Within HSE06, Ba4Ti3O10 [I4/mmm, No. 139] is found to have a calculated E_gap of 3.2 eV.
ThNi2(021) surface [Cmmm, No. 65] (no spin) was studied in r2SCAN, where its surface energy γ equals 1.3 J/m2.
Zr2IrAl3 [P63/mmc] was studied in r2SCAN+DMFT at 600 K with a fixed double counting, paramagnetic, where its DMFT bandgap E_g in the PM phase equals 0.0 eV, its DMFT quasiparticle mass enhancement m*/m_b equals 1.01, its linear specific-heat coefficient γ (DMFT, per f.u.) equals 17.5 mJ/(mol K²), its instantaneous local moment (DFT+DMFT) equals 1.264 μB and its DMFT persistent local moment equals 0.06 μB.
Within r2SCAN+DMFT at 600 K with a fixed double counting, La4NiRh3 [Pmm2] is found to have a minimum of the magnetic-ion character at the VBM and at the CBM (DMFT, 0 if gapless or if the gap is set by a wide band) of 0.00 %.
Sr4Fe3O10 [I4/mmm] was studied in r2SCAN, where its formation energy equals -2.4 eV per atom.
VCo2Pd [R-3m, No. 166] was studied in PBEsol+DMFT at 600 K with a fixed double counting, paramagnetic, where its DMFT bandgap E_g in the PM phase equals 0.0 eV, its DMFT quasiparticle mass enhancement m*/m_b equals 1.69, its linear specific-heat coefficient γ (DMFT, per f.u.) equals 18.2 mJ/(mol K²), its largest unscreened (instantaneous) local moment along one axis within DMFT equals 1.99 μB and its largest long-lived local moment of the paramagnet along a single axis from dynamical mean-field theory equals 0.40 μB.
Cd2Sb2O7 [C2/m, No. 12] was studied in HSE06, where its calculated E_gap equals 2.7 eV.
Cu2ZnGeTeS3 [Cm, No. 8] was studied in r2SCAN+rVV10, where its formation energy equals -0.4 eV per atom.
Within r2SCAN, the (210) surface of ZrW2 [Fd-3m] is found to have a surface energy γ of 3.3 J/m2.
Within r2SCAN, Pd4Se [P-421c, No. 114] is found to have a formation energy of -0.2 eV per atom.
Within r2SCAN, MnCoSi2(10-1) surface [P21, No. 4] is found to have a surface energy γ of 1.9 J/m2.
GaAlSeS2 [Cmc21, No. 36] was studied in HSE06+D3, where its calculated direct gap E_g^dir equals 3.22 eV, its density equals 4.03 g cm⁻³ and its energy above the convex hull of competing phases equals 22 meV/atom.
Within r2SCAN+rVV10, InSb2Se3 [P-3m1, No. 164] is found to have a bulk elastic modulus of 32 GPa.
Mg2ZnO3 [Immm] was studied in HSE06, where its calculated direct gap E_g^dir equals 5.38 eV.
Within r2SCAN, ordered Hf0.5Ti0.5NiH3 [Amm2, No. 38] is found to have a net magnetic moment μ of 0.0 Bohr magnetons per atom.
Within r2SCAN, Na2CdSn [P63/mmc, No. 194] is found to have a formation energy of -0.3 eV per atom.
Within PBEsol+DMFT at 600 K with a fixed double counting, paramagnetic, TaMn2B4 [Immm, No. 71] is found to have a DMFT bandgap E_g in the PM phase of 0.0 eV, a largest unscreened (instantaneous) local moment along one axis within DMFT of 2.48 μB and a DMFT persistent local moment of 1.73 μB.
Within r2SCAN, Mg(BF4)F [C2/c, No. 15] is found to have a density of 2.66 g cm⁻³, an energy above the convex hull of competing phases of 16 meV/atom and a cohesive energy of 5.15 eV per atom.
NiRhF6 [R-3] was studied in r2SCAN+U, where its cell volume per atom equals 12 Å^3/atom.
Within r2SCAN, Sc2GeTe4 [C2/m] is found to have a density of 5.31 g cm⁻³, an energy above the convex hull of competing phases of 53 meV/atom and a cohesive energy of 4.00 eV per atom.
Within r2SCAN, Fe13Si3 [Pm-3m, No. 221] is found to have a maximum local magnetic moment of 2.85 μB, a net magnetization of 2.00 T, an absolute spin polarisation at the Fermi level of 51 % and an energy of the lowest non-ferromagnetic order relative to the ferromagnetic state of 95 meV per magnetic atom.
P(241) surface [C2/m, No. 12] was studied in r2SCAN+rVV10, where its surface energy γ equals 0.1 J/m2.
MnFe4Si3 [Amm2] was studied in r2SCAN, where its cell volume per atom equals 12 Å^3/atom.
Within r2SCAN+rVV10, AgCuI2(102) surface [I-42d, No. 122] is found to have a surface energy γ of 0.2 J/m2.
Within r2SCAN, ordered Mg0.75Zn0.25S [P-43m, No. 215] is found to have a formation energy of -1.5 eV per atom.
Within r2SCAN+rVV10, BaP3 [C2/m] is found to have a cell volume per atom of 24 Å^3/atom.
Within AFQMC on cohesion (with the RPA's size correction), ordered Ga0.5Al0.5N [P3m1, No. 156] is found to have an AFQMC cohesive energy of 5.21 eV per atom and a correlation share of E_coh of 39.1 %.
Within HSE06, NaSb [P21/c] is found to have a calculated E_gap of 0.9 eV. Experimentally, it has a band gap of 0.82 eV.
Within r2SCAN+rVV10, Al2SiSe [I-42d] is found to have a net magnetic moment μ of 0.0 Bohr magnetons per atom.
Within r2SCAN, Ba4Sr2Y3Sb3O18 [P1] is found to have a cell volume per atom of 15 Å^3/atom.
Within r2SCAN+rVV10, orthorhombic I is found to have a cell volume per atom of 41 Å^3/atom. Experimentally, it has a volume of 42.63 Å³/atom (diffraction).
Li2FeTi3O8 [R3m, No. 160] was studied in r2SCAN, where its net magnetic moment μ equals 0.0 Bohr magnetons per atom.